trigonal MgCdSSe in P3m1, +1% biaxial strain in the (0001) plane | DFT-LDA | energy relative to the unstrained structure 1.512 meV per atom | average of the two in-plane principal stresses (tension taken as positive) 0.874 GPa
trigonal Pb2MnI6 in P-31m | r²SCAN | highest spin moment of any atom 4.481 μ_B
hexagonal YNbN2 in P6_3/mmc, +3% biaxial strain in the (0001) plane | HSE (remark: without LO-TO splitting) | ω_max(Γ) 673 1/cm
monoclinic Ni4InSb in C2/m | HSE | lowest zone-centre optic mode frequency (negative when imaginary) -35.28 1/cm
cubic HfZrMo2 in Fm-3m | HSE | theoretical E_gap 0.0 eV
tetragonal Hf2MoIn in P4/mmm | WC | lowest zone-centre optic mode frequency (negative when imaginary) 88.87 1/cm
rhombohedral Al4P2AsSb in R3m, +1.5% biaxial strain in the (0001) plane | HSE | theoretical Eg (direct) 1.353 eV
orthorhombic SrCaAg2Ni2Si4 in C222 | MACE-MPA-0 (machine-learned potential) | mean atomic volume 18 Å^3/atom
trigonal yttrium(III) sulfide in P-3m1 | r²SCAN | mean atomic volume 23 Å^3/atom [expt.: Y2S3 (P21/m): volume = 23.57 Å³/atom (293 K, diffraction)]
BaZnO2 in P3121, -2% uniaxial strain along [1-100] | rigid-ion Morse (force field) (remark: without LO-TO splitting) | ω_max(Γ) 729 1/cm
rhombohedral TiNiSi4 in R-3m | DFT-LDA | mean atomic volume 14 Å^3/atom
monoclinic AlIn3P3As in Pm | GGA-PBEsol | mean atomic volume 25 Å^3/atom
WMo2AlN4 in P3m1 | r²SCAN | unit-cell edge length a 2.969 Å | unit-cell parameter c 11.95 Å | mass per unit volume 8.351 g/cm^3 | ⟨dNN⟩ 1.924 Å
SnGe3S3Te in Pm | r2SCAN+rVV10 | average bond length from S to its 3 closest atoms 2.482 Å
monoclinic ScBiSe3 in P2_1/m | mBEEF | theoretical E_gap 1.3 eV
NaAgO2 in C2/c | HSE | mass per unit volume 4.411 g/cm^3 | ⟨dNN⟩ 2.084 Å | unit-cell edge length a 6.284 Å | lattice parameter b 7.284 Å | unit-cell parameter c 5.733 Å | lattice angle β of the conventional cell 110.8 deg